Calculated properties

Sr2Ag2Ga (C2/c) | r²SCAN | closest atom–atom distance 2.782 angstrom
tetragonal CeRuSiH (P4/nmm, no. 129) | HSE06 | average DOS within approximately ±0.2 eV of the Fermi level 0.239 states/eV per atom | DOS spin polarization near EF 18.88 % | highest spin moment of any atom 0.897 μB [measured: ordered moment 1.68 μB (for Ce, 1.5 K, neutron powder diffraction)]
monoclinic Bi2S3O12 (C2/c, no. 15), Sb at the Bi position, 1 in 4 | SevenNet-l3i5+D3(BJ) (machine-learned potential) | ΔE_sub 0.74 eV
ferroelectric lithium tantalate, Ni at the Ta position, 1 in 8 | TASK | net magnetic moment of the simulation cell (spin only) 0.963 μB | highest spin moment of any atom 0.248 μB
CsKCd2P2 (P-3m1) | TPSS | theoretical minimum direct band gap 0.398 eV
Cu2ZnO4 (Fd-3m) | SevenNet-l3i5 (machine-learned potential) | E_f -0.67 eV/atom
PbO2 (Pnma), W substituting for Pb, 1 in 8 | r²SCAN | ΔE_sub -5.69 eV
MgScRhPd, (110) thin film, about 11 Å thick, with Li for the outermost Mg | v2-sregTM | work function φ 4.01 eV
rubidium hexafluororuthenate(V), (11-20) thin film, about 8 Å thick, with Br for the outermost F | r²SCAN | CBM depth below vacuum 6.17 eV
CsRbH2 (P4/mmm), neutral Cs interstitial, 32-atom cell | r²SCAN | maximum atomic displacement in the host lattice 0.879 angstrom
monoclinic Pd5In6 (C2/m, no. 12), neutral In-site vacancy (13-fold site), 33-atom cell | PBEsol | average DOS within approximately ±0.4 eV of the Fermi level 0.375 states/eV per atom
orthorhombic RuIrCu2Al8 (C222, no. 21), Zn at the Al position (next to 11 Al, 2 Cu, 1 Ir and 1 Ru), 1 in 24 | HSE06 | average DOS within approximately ±0.4 eV of the Fermi level 0.304 states/eV per atom
Co2Ni3Cu (P-3m1), (0001) surface, 6.1 Å film | SOGGA | work function φ 4.91 eV
W3VS7Se (Pm), neutral V-on-W antisite (next to 4 S and 2 Se), 24-atom cell, from the pure elements | MACE-MPA-0 (machine-learned potential) (remark: doubtful: it includes the strain energy of another functional's geometry) | formation energy E_f -0.12 eV
trigonal Nb3CrAl2C2 (P3m1, no. 156), Sn at the Al position (15-fold site), 1 in 8 | PET-OMAD-S (machine-learned potential) | ΔE_sub 0.23 eV
tetragonal germanium disulfide (I-42d, no. 122), Pd at the Ge position, 1 in 10 | DD-RSH-CAM (remark: doubtful) | theoretical widest DOS gap near the Fermi level EF 1.511 eV [measured: undoped GeS2 (amorphous): optical gap 3.15 eV]
La2Zr2O5Te2 (I4/mmm) | PBEsol | Debye temperature from elastic constants 328.7 K
MgScGa, (110) thin film, about 9 Å thick, with Lu for the outermost Sc | PBEsol | VBM depth below vacuum 3.51 eV
trigonal ordered GaTe0.75S0.25 (P-3m1, no. 164), Cd at the Ga position (site 2 of 4), 1 in 24 | r²SCAN+D3(BJ) | ΔE_sub 1.01 eV
orthorhombic Ba2Sr2O3 (Cmm2, no. 35) | r²SCAN (remark: doubtful: two programs disagree under PBEsol) | average nearest-neighbor distance 2.469 angstrom | mean interatomic distance between barium and its 3 nearest neighbouring atoms 2.561 angstrom
orthorhombic Au6Cu5 (Immm, no. 71) | PBEsol | mean atomic volume 14.9 Å3/atom
L10 NiPt (P4/mmm, no. 123), Ir at the Pt position, 1 in 16 | r²SCAN (remark: doubtful) | ΔE_sub 0.47 eV
tetragonal Sc4Rh8TlInAl2 (I4/mmm, no. 139) | PET-OMAD-S (machine-learned potential) | mean atomic volume 15.4 Å3/atom
Nb2Ti3C5 (R-3m) | r²SCAN+SOC | average DOS within approximately ±0.4 eV of the Fermi level 0.281 states/eV per atom